Calculated properties

According to r²SCAN, Ra₂YMoO₆ (space group #225) has a frequency of the lowest Γ-point optical mode (negative values denote imaginary frequencies) of 88.59 cm-1.

According to r²SCAN, NdCu₂Ge₂ (space group #139) has a magnetic moment per atom of 0.64 Bohr magnetons per atom.

According to r²SCAN, CuAlGaO4 (space group Imma) (remark: doubtful: the cell and its end members may not have kept one structure) has a formation energy referenced to the Fd-3m phases of CuAl₂O₄ and CuGa₂O₄ of -12.24 meV atom⁻¹.

At the r²SCAN level, TiAg₂Sb (space group #123) shows a calculated band gap of 0.00 eV.

At the GGA-PBEsol level, MgNb₂O₅ (space group #63) (constrained to the MgTi₂O₅ lattice) shows an electronic density of states near the Fermi level (within about 0.4 eV) of 0.347 states/eV per atom.

At the HSE06 level, K₂C₄N₄IBr (space group #12) shows a calculated band gap of 5.86 eV.

According to vdW-DF3-opt2, NaLiZrF₆ (space group #149) (remark: doubtful) has a conduction-band effective mass of 5.92 m0.

At the HSE03 level, V5Mo2 (space group I4/mmm) (at 2.5 GPa) shows a calculated band gap of 0.00 eV.

At the GGA-PBEsol level, LaZrCu₂Sb₂ (space group #164) shows a volume per atom of 21.1 A^3/atom.

According to MACE-MPA-0 (machine-learned potential), SrLi₂PtPb (space group #107) has a c44 of 21.30 GPa, a Poisson's ratio (Voigt–Reuss–Hill average) of 0.286, a longitudinal sound speed in the polycrystalline material of 2.827 km/s, an aggregate shear-wave velocity V_S of 1.546 km/s and a Debye temperature Θ_D from the average sound velocity of 178.8 K.

At the HSE06+D3 level, TiAs2O6F2 (space group P-3) (on the lattice of TiP2O6F2) shows a calculated band gap of 5.16 eV.

At the mTASK level, chalcopyrite silver aluminum selenide shows a calculated band gap of 3.04 eV. When AgAlSe2 (I-42d) is measured, the band gap is 2.55 eV (chalcopyrite).

At the PET-MAD-S 1.6 (machine-learned potential) level, zinc oxide (-1.5% isotropic strain within the (10-10) plane) shows a volume per atom of 11.7 A^3/atom. Measurements on unstrained ZnO (P63mc) find a volume of 11.90 Å³/atom (293 K, diffraction).

According to HSE06, Y₄In₃GaSe₂ (space group #6) (under uniaxial strain of +0.8% in the [010] direction) has an electronic density of states near the Fermi level (within about 0.2 eV) of 0.193 states/eV per atom, a ΔE vs. the undeformed cell of 0.495 meV atom⁻¹ and a σ_uniaxial (tensile > 0) of 0.797 GPa.

At the GGA-PBEsol level, Ta3OsRu2Fe3Zn3 (space group Imm2) shows a formation enthalpy of -0.16 eV/atom.

At the GGA-PBEsol level, MoAu3 (space group Pmmn) shows a volume per atom of 16.6 A^3/atom.

At the HSE06 level, Pd2Zn3 (space group R-3m) shows a formation enthalpy of -0.58 eV/atom.

According to GGA-PBEsol, RbNa₄CuO₂Se (space group #123) has a conduction-band effective mass of 0.56 m0.

At the GGA-PBEsol level, YZn₂SbO₆ (space group #146) shows a bulk modulus of 144 GPa.

At the PET-OMat-S (machine-learned potential) level, TiP₄ (space group #12) shows a G_VRH of 50.61 GPa, an E_Hill of 127.8 GPa, a Poisson's ratio (Voigt–Reuss–Hill average) of 0.263, a longitudinal sound speed in the polycrystalline material of 6.896 km/s, an aggregate shear-wave velocity V_S of 3.912 km/s and a Debye temperature Θ_D from the average sound velocity of 501.2 K.

At the TM level, ordered Ba₀.₂₅Ca₀.₇₅Te (space group #123) (at 2 gigapascals) shows a calculated smallest direct gap of 1.345 eV.

At the AM05 level, Zn₃CdC₄N₈ (space group #166) shows a conduction-band effective mass of 0.67 m0.

According to r²SCAN, CaCu₂P (space group #119) has an electronic density of states near the Fermi level (within about 0.2 eV) of 0.465 states/eV per atom, an average v_F of 4.063 10⁵ m/s, a G_VRH of 24.04 GPa, an E_Hill of 65.62 GPa, a Drude plasma energy ħω_p averaged over directions of 3.695 eV and a direction-averaged ρλ of 16.64 10⁻¹⁶ Ω m².

According to GGA-PBEsol, SiCN2 (space group Pmn21) (+3% biaxial strain in the (001) plane) has a ΔE vs. the undeformed cell of 22.21 meV atom⁻¹ and an average in-plane normal stress (+ tensile, − compressive) of 12.73 GPa.